Computed values

When chalcopyrite zinc germanium arsenide (I$\bar{4}$2d, no. 122) (temperature: 300) is calculated with Boltzmann equation in PET-MAD, on a structure that the potential relaxed and DFT didn't, the coherence (tunnelling) conductivity normalised to total κ$_{L}$ at 300 K (BTE, MLIP force constants) is 1.39 %, the MLIP-BTE ratio of four-phonon to total scattering for heat-conducting modes at T = 300 K is 8.5 %, the phonon MFP at 50% of cumulative κ$_{L}$ at 300 K from the Boltzmann transport equation with an MLIP is 164.1 nm, the phonon thermal conductivity along a at 300 K from the BTE with MLIP force constants is 21.47 W/m·K, the bb component of the lattice thermal conductivity tensor at 300 K (BTE with MLIP force constants) is 21.47 W/m·K and the lattice thermal conductivity along [001] at 300 K obtained by solving the BTE with MLIP force constants is 21.54 W/m·K. In experiments on it, the thermal conductivity is 11 W/(m K) (300 K).

We ran Boltzmann equation in PET-MAD, on a structure that the potential relaxed and DFT didn't on Mg$_{2}$ZnN$_{2}$ (R$\bar{3}$m, no. 166) (temperature: 300, grain: 20) and found that its coherence (tunnelling) conductivity normalised to total κ$_{L}$ at 300 K (BTE, MLIP force constants) is 0.60 %, its MLIP-BTE ratio of four-phonon to total scattering for heat-conducting modes at T = 300 K is 5.0 %, its phonon MFP at 50% of cumulative κ$_{L}$ at 300 K from the Boltzmann transport equation with an MLIP is 72.6 nm, its phonon thermal conductivity along a at 300 K from the BTE with MLIP force constants is 29.71 W/m·K, its bb component of the lattice thermal conductivity tensor at 300 K (BTE with MLIP force constants) is 29.71 W/m·K and its lattice thermal conductivity along [001] at 300 K obtained by solving the BTE with MLIP force constants is 40.75 W/m·K.

When TiWFeCoZnAs3 (R3m) (temperature: 300) is calculated with Boltzmann equation in PET-MAD, on a structure that the potential relaxed and DFT didn't, the coherence (tunnelling) conductivity normalised to total κ$_{L}$ at 300 K (BTE, MLIP force constants) is 1.37 %, the MLIP-BTE ratio of four-phonon to total scattering for heat-conducting modes at T = 300 K is 3.9 %, the phonon MFP at 50% of cumulative κ$_{L}$ at 300 K from the Boltzmann transport equation with an MLIP is 61.2 nm, the phonon thermal conductivity along a at 300 K from the BTE with MLIP force constants is 9.54 W/m·K, the bb component of the lattice thermal conductivity tensor at 300 K (BTE with MLIP force constants) is 9.54 W/m·K and the lattice thermal conductivity along [001] at 300 K obtained by solving the BTE with MLIP force constants is 4.65 W/m·K.

We ran Boltzmann equation in PET-MAD, on a structure that the potential relaxed and DFT didn't on cadmium tin phosphide (P$\bar{4}$m2, no. 115) (temperature: 300) and found that its coherence (tunnelling) conductivity normalised to total κ$_{L}$ at 300 K (BTE, MLIP force constants) is 0.12 %, its MLIP-BTE ratio of four-phonon to total scattering for heat-conducting modes at T = 300 K is 19.0 %, its phonon MFP at 50% of cumulative κ$_{L}$ at 300 K from the Boltzmann transport equation with an MLIP is 212.7 nm, its phonon thermal conductivity along a at 300 K from the BTE with MLIP force constants is 21.31 W/m·K, its bb component of the lattice thermal conductivity tensor at 300 K (BTE with MLIP force constants) is 21.31 W/m·K and its lattice thermal conductivity along [001] at 300 K obtained by solving the BTE with MLIP force constants is 20.13 W/m·K. Measurements on CdSnP2 (chalcopyrite, I-42d) find a thermal conductivity of 14 W/(m K) (300 K).

When K3Cu7O5 (P-62c) (temperature: 300) is calculated with Boltzmann equation in PET-MAD, on a structure that the potential relaxed and DFT didn't, the coherence (tunnelling) conductivity normalised to total κ$_{L}$ at 300 K (BTE, MLIP force constants) is 21.44 %, the MLIP-BTE ratio of four-phonon to total scattering for heat-conducting modes at T = 300 K is 15.3 %, the phonon MFP at 50% of cumulative κ$_{L}$ at 300 K from the Boltzmann transport equation with an MLIP is 15.2 nm, the phonon thermal conductivity along a at 300 K from the BTE with MLIP force constants is 1.35 W/m·K, the bb component of the lattice thermal conductivity tensor at 300 K (BTE with MLIP force constants) is 1.35 W/m·K and the lattice thermal conductivity along [001] at 300 K obtained by solving the BTE with MLIP force constants is 0.99 W/m·K.

We ran Boltzmann equation in PET-MAD, on a structure that the potential relaxed and DFT didn't on calcium magnesium oxide (R$\bar{3}$m, no. 166) (temperature: 300, grain: 20) and found that its coherence (tunnelling) conductivity normalised to total κ$_{L}$ at 300 K (BTE, MLIP force constants) is 2.06 %, its MLIP-BTE ratio of four-phonon to total scattering for heat-conducting modes at T = 300 K is 11.3 %, its phonon MFP at 50% of cumulative κ$_{L}$ at 300 K from the Boltzmann transport equation with an MLIP is 16.9 nm, its phonon thermal conductivity along a at 300 K from the BTE with MLIP force constants is 13.56 W/m·K, its bb component of the lattice thermal conductivity tensor at 300 K (BTE with MLIP force constants) is 13.56 W/m·K and its lattice thermal conductivity along [001] at 300 K obtained by solving the BTE with MLIP force constants is 16.96 W/m·K.

We ran Boltzmann equation in PET-MAD, on a structure that the potential relaxed and DFT didn't on Pb$_{3}$LaP$_{3}$Se$_{3}$S$_{9}$ (R3c, no. 161) (temperature: 300) and found that its coherence (tunnelling) conductivity normalised to total κ$_{L}$ at 300 K (BTE, MLIP force constants) is 30.43 %, its MLIP-BTE ratio of four-phonon to total scattering for heat-conducting modes at T = 300 K is 9.5 %, its phonon MFP at 50% of cumulative κ$_{L}$ at 300 K from the Boltzmann transport equation with an MLIP is 23.7 nm, its phonon thermal conductivity along a at 300 K from the BTE with MLIP force constants is 0.43 W/m·K, its bb component of the lattice thermal conductivity tensor at 300 K (BTE with MLIP force constants) is 0.43 W/m·K and its lattice thermal conductivity along [001] at 300 K obtained by solving the BTE with MLIP force constants is 0.49 W/m·K.

When SnO2 (P42/mnm) (temperature: 300) is calculated with Boltzmann equation in PET-MAD, on a structure that the potential relaxed and DFT didn't, the coherence (tunnelling) conductivity normalised to total κ$_{L}$ at 300 K (BTE, MLIP force constants) is 0.37 %, the MLIP-BTE ratio of four-phonon to total scattering for heat-conducting modes at T = 300 K is 4.1 %, the phonon MFP at 50% of cumulative κ$_{L}$ at 300 K from the Boltzmann transport equation with an MLIP is 67.5 nm, the phonon thermal conductivity along a at 300 K from the BTE with MLIP force constants is 37.61 W/m·K, the bb component of the lattice thermal conductivity tensor at 300 K (BTE with MLIP force constants) is 37.61 W/m·K and the lattice thermal conductivity along [001] at 300 K obtained by solving the BTE with MLIP force constants is 59.67 W/m·K. In the lab, it shows a thermal conductivity of 55 W/(m K) (rutile, in the basal plane) and a thermal conductivity of 51.4 W/(m K) (tetragonal, single crystal, along c, 298 K, laser flash).